Computed values

[r2SCAN] SrAg2Al5 [Immm]: a-axis resistivity at 300 K = 9.5 uOhm cm, ρ (I ∥ b) at 300 K = 18 uOhm cm, resistivity ρ_c at T = 300 K = 15 uOhm cm
[r2SCAN] Cu3 Ga4 Ni1 Y2 [P-4m2, No. 115]: a-axis resistivity at 300 K = 18 uOhm cm, resistivity ρ_c at T = 300 K = 33 uOhm cm
[r2SCAN] Ga1 La1 Pd1 [Pnma, No. 62]: a-axis resistivity at 300 K = 78 uOhm cm, ρ (I ∥ b) at 300 K = 68 uOhm cm, resistivity ρ_c at T = 300 K = 97 uOhm cm
[r2SCAN] AlB2-type zirconium boride [P6/mmm, No. 191]: a-axis resistivity at 300 K = 4.8 uOhm cm, resistivity ρ_c at T = 300 K = 5.9 uOhm cm [experiment: resistivity 9 μΩ cm, resistivity 10 μΩ cm (AlB2-type hexagonal, ceramic, 300 K, four-probe ac resistivity)]
[r2SCAN] La1 Ru1 Si3 [I4mm, No. 107]: a-axis resistivity at 300 K = 32 uOhm cm, resistivity ρ_c at T = 300 K = 21 uOhm cm
[PBEsol with spin–orbit coupling] As1 In1 Pt5 [P4/mmm, No. 123]: a-axis resistivity at 300 K = 20 uOhm cm, resistivity ρ_c at T = 300 K = 12 uOhm cm
[r2SCAN] LaIn2Ge [P4mm]: a-axis resistivity at 300 K = 23 uOhm cm, resistivity ρ_c at T = 300 K = 78 uOhm cm
[PBEsol with spin–orbit coupling] scandium monotelluride [P6_3/mmc, No. 194]: a-axis resistivity at 300 K = 58 uOhm cm, resistivity ρ_c at T = 300 K = 110 uOhm cm